First-principles data

K₂ThCu₂S₄ [C2/m], at 1.5 GPa
functional: PBEsol
remark: without LO-TO splitting
maximum zone-center phonon frequency (no LO-TO splitting): 316 1/cm

ordered Hg₀.₆Zn₀.₄S₀.₂Te₀.₈ [Cm]
functional: PBEsol
remark: without LO-TO splitting
maximum zone-center phonon frequency (no LO-TO splitting): 287 1/cm

VNi6Bi [P4/mmm]
functional: HSE06
remark: without LO-TO splitting
maximum zone-center phonon frequency (no LO-TO splitting): 285 1/cm

Ag₂CdSiSe₄ [I4̄2m]
functional: SevenNet-l3i5+D3(BJ) (machine-learned potential)
remark: without LO-TO splitting
maximum zone-center phonon frequency (no LO-TO splitting): 409 1/cm

wurtzite ZnO [P6₃mc], -1% biaxial strain in the (10-10) plane
functional: LDA
remark: without LO-TO splitting
maximum zone-center phonon frequency (no LO-TO splitting): 553 1/cm
measured: ZnO (P63mc): highest zone-centre phonon 552 cm⁻¹ (the silent B1 mode, at 10 K, by inelastic neutron scattering, on a single crystal)

MoRh [P-6m2]
functional: PBEsol
remark: without LO-TO splitting
maximum zone-center phonon frequency (no LO-TO splitting): 209 1/cm

ordered RbIBr₀.₅Cl₀.₅ [Cm], +1.12% shear strain between [001] and [010]
functional: r²SCAN
remark: without LO-TO splitting
maximum zone-center phonon frequency (no LO-TO splitting): 184 1/cm

CsGeBr₃ [Pnma]
functional: PET-OMat-S (machine-learned potential)
remark: without LO-TO splitting
maximum zone-center phonon frequency (no LO-TO splitting): 191 1/cm
measured: CsGeBr3 (R3m): highest zone-centre phonon 160 cm⁻¹ (powder, unpolarised Raman)

MgHgTe2 [P-4m2]
functional: vdW-DF-cx
remark: without LO-TO splitting
maximum zone-center phonon frequency (no LO-TO splitting): 247 1/cm

Cu₂HgSiS₄ [I4̄2m]
functional: PBEsol
remark: without LO-TO splitting
maximum zone-center phonon frequency (no LO-TO splitting): 499 1/cm

TaRuAs [F-43m]
functional: PBEsol
remark: without LO-TO splitting
maximum zone-center phonon frequency (no LO-TO splitting): 248 1/cm

Mn₂Ge [P6₃/mmc]
functional: HSE06
remark: doubtful; without LO-TO splitting
maximum zone-center phonon frequency (no LO-TO splitting): 222 1/cm